Simulation summary

According to r2SCAN meta-GGA, CuAl3O5 (P21/m) has a calculated density of 4.29 g/cc, a decomposition energy ΔE<sub>d</sub> (compound minus competing phases) of 29 meV atom⁻¹ and a cohesion energy of 6.03 eV/atom.
At the r2SCAN meta-GGA level, Al<sub>2</sub>MnRh (P4/mmm, No. 123) shows a decomposition energy ΔE<sub>d</sub> (compound minus competing phases) of 35 meV atom⁻¹ and a density of states at the Fermi energy of 0.32 per eV per atom.
At the r2SCAN+U level, Mo<sub>2</sub>NaO<sub>15</sub>P<sub>3</sub>RhTl (P1, No. 1) shows a K<sub>0</sub> of 99 GPa.
According to r2SCAN+rVV10, F<sub>7</sub>NbSc (Imm2, No. 44) has an enthalpy of formation of -3.72 eV/atom.
According to r2SCAN+rVV10, IrO<sub>5</sub>Ru (P2<sub>1</sub>/c, No. 14) has a magnetization M of 0.00 μB/atom.
According to DFT (PBEsol), GeMn<sub>3</sub>ScTi (P6<sub>3</sub>mc, No. 186) has a calculated density of 6.86 g/cc, a decomposition energy ΔE<sub>d</sub> (compound minus competing phases) of 93 meV atom⁻¹ and a density of states at the Fermi energy of 0.80 per eV per atom.
According to r2SCAN+rVV10, V2O5 (Pnma) has a volume per atom of 12.1 Å^3/atom. Experiment gives V2O5 (Pmmn) a volume of 12.65 Å³/atom (diffraction).
At the r2SCAN meta-GGA level, MgHfZn2 (Pmm2) shows an enthalpy of formation of -0.20 eV/atom.
According to r2SCAN+rVV10, P<sub>2</sub>Se<sub>7</sub>W (C2, No. 5) has a calculated density of 4.84 g/cc, a decomposition energy ΔE<sub>d</sub> (compound minus competing phases) of 52 meV atom⁻¹ and a cohesion energy of 3.61 eV/atom.
According to r2SCAN meta-GGA, Cu3RuO4 (P-1) has a volume per atom of 11.5 Å^3/atom.
At the r2SCAN+U level, FeO<sub>5</sub>ScZn<sub>2</sub> (Pca2<sub>1</sub>, No. 29) shows a calculated density of 4.96 g/cc and a decomposition energy ΔE<sub>d</sub> (compound minus competing phases) of 15 meV atom⁻¹.
At the r2SCAN meta-GGA level, ScVGe (P4/nmm) shows a shear modulus μ of 51 GPa and a tensile modulus of 135 GPa.
According to r2SCAN+rVV10, CrGaGeS<sub>5</sub> (P1, No. 1) has a calculated density of 3.55 g/cc, a decomposition energy ΔE<sub>d</sub> (compound minus competing phases) of 15 meV atom⁻¹ and a cohesion energy of 4.01 eV/atom.
At the r2SCAN+rVV10 level, the (10-11) surface of ScHfMnCo3 (R3m) shows a γ<sub>surf</sub> of 2.52 J m⁻².
According to r2SCAN meta-GGA, SrSc12S19 (P63/mmc) has a calculated density of 2.85 g/cc, a decomposition energy ΔE<sub>d</sub> (compound minus competing phases) of 111 meV atom⁻¹ and a cohesion energy of 5.43 eV/atom.
According to r2SCAN+rVV10, BeHg<sub>7</sub>Se<sub>8</sub> (F-43m, No. 216) has a magnetization M of 0.00 μB/atom.
According to r2SCAN meta-GGA, the (01-12) facet of Al<sub>2</sub>Mn<sub>6</sub>MoTi<sub>3</sub> (P3m1, No. 156) has a γ<sub>surf</sub> of 2.25 J m⁻².
According to HSE06 hybrid DFT, LaCr7V6O18 (R3) has a magnetization M of 0.09 μB/atom.
According to r2SCAN+rVV10, STe<sub>2</sub> (P3<sub>1</sub>, No. 144) has an enthalpy of formation of 0.06 eV/atom.
At the r2SCAN meta-GGA level, InO<sub>5</sub>RhTi (P2<sub>1</sub>/c, No. 14) shows a calculated density of 6.39 g/cc, a decomposition energy ΔE<sub>d</sub> (compound minus competing phases) of 83 meV atom⁻¹ and a cohesion energy of 5.36 eV/atom.
According to r2SCAN meta-GGA, Si<sub>2</sub>Tl<sub>5</sub> (P-3m1, No. 164) (NM calculation) has an enthalpy of formation of 0.04 eV/atom.
According to r2SCAN+U, Al<sub>3</sub>NiO<sub>5</sub> (Pmmm, No. 47) has a calculated density of 3.71 g/cc and a decomposition energy ΔE<sub>d</sub> (compound minus competing phases) of 240 meV atom⁻¹.
At the r2SCAN+U level, Cu2RhO2F (P21/m) shows a volume per atom of 12.3 Å^3/atom.
According to r2SCAN meta-GGA, Fe2AgGe (Pmn21) has a volume per atom of 14.4 Å^3/atom.
According to r2SCAN+U, AlMo<sub>2</sub>O<sub>12</sub>W<sub>3</sub> (Cmmm, No. 65) has a calculated density of 7.89 g/cc and a decomposition energy ΔE<sub>d</sub> (compound minus competing phases) of 33 meV atom⁻¹.
According to r2SCAN meta-GGA, Sr2YSnN3 (P21/m) has an enthalpy of formation of -1.00 eV/atom.
At the r2SCAN+rVV10 level, O<sub>7</sub>Ta<sub>2</sub>Zr (P-1, No. 2) shows an enthalpy of formation of -3.29 eV/atom.
At the r2SCAN+rVV10 level, the (101) facet of As<sub>14</sub>CrCs<sub>10</sub>I<sub>2</sub>O<sub>4</sub> (P1, No. 1) (NM calculation) (remark: perhaps lowered by a distortion) shows a γ<sub>surf</sub> of 0.20 J m⁻².
At the r2SCAN meta-GGA level, BaO<sub>4</sub>SrZr (P-42<sub>1</sub>m, No. 113) shows a magnetization M of 0.00 μB/atom.
According to the RPA on the bulk modulus (on r2SCAN's orbitals), C<sub>5</sub>Re<sub>4</sub>Ta (Amm2, No. 38) has a bulk modulus K calculated within the RPA of 398 GPa.
According to DFT (PBEsol), the (211) facet of InSnV<sub>6</sub> (Pm-3, No. 200) has a γ<sub>surf</sub> of 2.02 J m⁻².
According to r2SCAN meta-GGA, CoIr (I41/amd) has an enthalpy of formation of 0.06 eV/atom.